DFT results

Within HSE06, HfNbO3N (P21) is found to have a high-frequency relative permittivity of 5.90, a lowest optical phonon frequency ω_opt(Γ) of 126 cm^-1 and a wavenumber of the highest vibrational mode at the Brillouin zone center with TO–LO splitting of 819 cm^-1.
Within r2SCAN, Ta₄CN (C2/m, no. 12) is found to have a volume of 13.6 Å3/atom.
Within r2SCAN, the (10-14) surface of ScAl(BO3)2 (R-3) is found to have an ionization potential of 7.34 eV.
The (101̄7) surface plane of HfTi₂Nb₄Mo (R3m, no. 160) was studied in r2SCAN, where its surface energy equals 2.26 J/m^2.
Mn₃NbO₈ (P1, no. 1) (wavelength: 193) was studied in HSE06, where its index of refraction at λ = 193 nm (HSE06) equals 2.13 and its Δn at 193 nm (HSE06 bands) equals 0.285.
Bi₃SbAs₂ (P3m1, no. 156) was studied in r2SCAN, where its formation enthalpy equals -0.01 eV/atom.
U₈VMo₂Tc (P6mm, no. 183) was studied in r2SCAN+rVV10, where its ρ equals 17.81 g cm⁻³, its crystal binding energy relative to isolated atoms equals 6.00 eV/atom and its density of states at the Fermi level equals 1.287 per eV per atom.
GaAlSiO4 (Pna21) was studied in r2SCAN, where its G equals 28 GPa and its E equals 67 GPa.
nickel bismuthide (P6₃/mmc, no. 194) was studied in a learned potential, quasi-harmonic to first order, on a structure that the potential relaxed and DFT didn't, where its orientationally averaged coefficient of linear thermal expansion α at 300 K from a machine-learned interatomic potential equals 14.9 10⁻⁶/K, its linear thermal expansivity α averaged over 300–1000 K with a machine-learned force field equals 15.2 10⁻⁶/K, its Grüneisen γ (300 K, ML potential) equals 2.03, its (∂P/∂T)_V at 300 K from a machine-learned interatomic potential equals 4.27 MPa/K, its α_a(300 K) from a machine-learned interatomic potential equals 14.4 10⁻⁶/K and its α_b (300 K, MLIP) equals 14.4 10⁻⁶/K.
Within r2SCAN+U with independent particles and G0W0's gap, at long wavelengths, Fe2Pt2O7 (P-1) (gap: G0W0, wavelength: 589, thickness: 500) is found to have a n(0) (IPA) of 2.70 and a long-wavelength birefringence in the independent-particle approximation of 0.129.
Within r2SCAN, the (211) surface plane of AgGaSi₂As₄ (I4̄, no. 82) is found to have a surface energy of 0.68 J/m^2.
Pu2C3-type dithorium tricarbide was studied in r2SCAN, where its formation enthalpy equals -0.38 eV/atom.
The (211) surface plane of Li₃Al (Pm3̄m, no. 221) was studied in r2SCAN, where its work function equals 2.72 eV.
BWO (Aea2, no. 41) was studied in Meep, on r2SCAN with the gap of HSE06, where its efficiency η of a metalens zone (λ = 633 nm) equals 49 %.
calcium metavanadate (Pbcn, no. 60) was studied in r2SCAN+U, where its formation enthalpy equals -2.68 eV/atom. Measurements on CaV2O6 (C2/m) find a formation enthalpy of -2329.3 kJ/mol, or -2.6824 eV/atom (single crystal, 298 K).
Within r2SCAN+rVV10, TlBiS2 (R-3m) is found to have a bulk modulus B of 49 GPa. Measurements on it find a bulk modulus of 37.6 GPa.
CsBaSr₂ (Fm3̄m, no. 225) was studied in r2SCAN+rVV10, where its net transport spin polarization along the majority-spin direction equals 0.00 %, its √⟨v_F²⟩ equals 2.54 10⁵ m/s, its ω_p,min over all directions equals 1.60 eV, its resistivity–mean free path product equals 51.5 10⁻¹⁶ Ω m², its ρ_0λ along the optimal transport axis equals 51.5 10⁻¹⁶ Ω m² and its resistivity times electron mean free path along the axis where the product is largest equals 51.5 10⁻¹⁶ Ω m².
SrZrTe₂ (P6₃/mmc, no. 194) was studied in r2SCAN+rVV10, where its volume equals 29.5 Å3/atom.
OsAsS (P2₁, no. 4) was studied in r2SCAN+rVV10, where its r2SCAN-BTE κ_l ∥ a at 300 K equals 34.26 W/m·K, its b-axis lattice thermal conductivity at 300 K from the Boltzmann transport equation with r2SCAN equals 35.95 W/m·K, its c-axis phonon thermal conductivity κ_ph at T = 300 K (Boltzmann transport equation, r²SCAN meta-GGA) equals 37.68 W/m·K, its κ-weighted median phonon MFP (r2SCAN, BTE, 300 K) equals 187.9 nm, its κ_L (avg., isotopically pure, 300 K, r2SCAN-BTE) equals 36.92 W/m·K and its relative weight of four-phonon processes in the scattering of heat-conducting phonons at 300 K (r2SCAN Boltzmann transport) equals 1.4 %.
LaRu₂RhB₂ (Cmmm, no. 65) was studied in r2SCAN, where its formation enthalpy equals -0.57 eV/atom.
Within r2SCAN, from the Fermi surface, NaCl-type scandium monosulphide is found to have an average plasma frequency of 6.71 eV.
Sr₄PbO₅ (I4, no. 79) was studied in HSE06, where its theoretical minimum direct band gap equals 4.03 eV.
BaIr₂O₆ (P3̄1m, no. 162) was studied in r2SCAN, where its maximum local magnetic moment equals 0.40 μ_B, its μ_0M_s equals 0.00 T and its lowest energy among non-FM spin configurations, referenced to FM equals -13 meV per magnetic atom.
The (331) surface plane of MnTaTe (F4̄3m, no. 216) (no spin) was studied in r2SCAN+rVV10 (remark: may be polar), where its surface energy equals 2.19 J/m^2.
Within r2SCAN with the gap of HSE06, with independent particles, BiScCl6 (R3) (gap: HSE06, wavelength: 193, period: 100, width: 30, height: 200) is found to have an index of refraction of the film at 193 nm of 2.18 and a thin-film extinction coefficient (k) at λ = 193 nm of 1.17.
Within r2SCAN, Ti2V3C5 (R-3m) is found to have a volume of 9.4 Å3/atom.
Ni₃PtAl₄ (P4/mmm, no. 123) was studied in phonons alone in r2SCAN, at 300 K, where its r2SCAN electron mean free path at 300 K equals 12.0 nm.
The (201) surface plane of scandium pyrosilicate (P4₃2₁2, no. 96) was studied in r2SCAN+rVV10 (remark: perhaps lowered by a distortion), where its surface energy equals 1.65 J/m^2.
MgBeTe₂ (Pna2₁, no. 33) (temperature: 300, mass of: Be, mass: 24.3) was studied in Boltzmann equation in PET-MAD, on a structure that the potential relaxed and DFT didn't, with Be's mass set to 24.3, where its mean phonon thermal conductivity at 300 K from ML-potential Boltzmann transport with mass substitution on one element equals 13.86 W/m·K, its largest principal value of the MLIP-BTE lattice thermal conductivity tensor at 300 K after mass substitution on one element equals 14.83 W/m·K, its lowest directional κ_L at 300 K from the phonon Boltzmann transport equation using a machine-learning interatomic potential, with one element's mass modified equals 13.28 W/m·K, its lattice thermal conductivity anisotropy ratio κ_max/κ_min at 300 K (BTE, machine-learned potential, one element's mass changed) equals 1.12, its mean lattice thermal conductivity κ_l at 300 K from Boltzmann transport using an ML potential, with all elements monoisotopic and one assigned a different mass equals 15.54 W/m·K and its average fractional linewidth Γ/ω at T = 300 K from the ML-potential phonon BTE with a fictitious mass for one atomic species equals 0.52 %.
The (101) surface plane of KPb₄LaSe₆ (I4₁/amd, no. 141) was studied in r2SCAN+rVV10, where its surface energy equals 0.36 J/m^2.
Within r2SCAN, Be₂PCl (I4̄2d, no. 122) is found to have a ρ of 2.18 g cm⁻³, an energy relative to competing phases of 155 meV per atom and a crystal binding energy relative to isolated atoms of 3.74 eV/atom.
The (112̄2) surface plane of ordered Sn₀.₅Si₀.₅ (P6₃mc, no. 186) was studied in r2SCAN (remark: may be polar), where its surface energy equals 1.05 J/m^2.